{"compound": "rutile NbO2", "method": "DFT (PBE)", "volume per atom [A^3/atom]": 12.0, "experiment": "NbO2 (I41/a): volume = 11.68 Å³/atom (diffraction)"}
{"compound": "fluorite ZrO2", "method": "MACE-MPA-0 (machine-learned potential)", "volume per atom [A^3/atom]": 11.4, "experiment": "volume = 11.34 Å³/atom (diffraction)"}
{"compound": "cubic double perovskite Cs2AgInBr6", "method": "DFT (PBEsol)", "volume per atom [A^3/atom]": 32.5}
{"compound": "TaMo7N8", "space_group": "P3m1", "method": "MACE-MPA-0 (machine-learned potential)", "volume per atom [A^3/atom]": 10.1}
{"compound": "monoclinic MnCoB2", "space_group": "P21/m", "method": "DFT (PBE)", "volume per atom [A^3/atom]": 8.0}
{"compound": "FeCoNi2", "space_group": "F-43m", "system": "at 3 GPa", "method": "EAM (force field)", "volume per atom [A^3/atom]": 11.1}
{"compound": "monoclinic Mo3Ag", "space_group": "P2/m", "system": "uniaxial strain ε = -1.5% along [100]", "method": "PET-MAD-S 1.6 (machine-learned potential)", "volume per atom [A^3/atom]": 15.9}
{"compound": "wurtzite GaAs", "method": "DFT-LDA", "volume per atom [A^3/atom]": 22.5, "experiment": "GaAs (F-43m): volume = 22.59 Å³/atom (diffraction)"}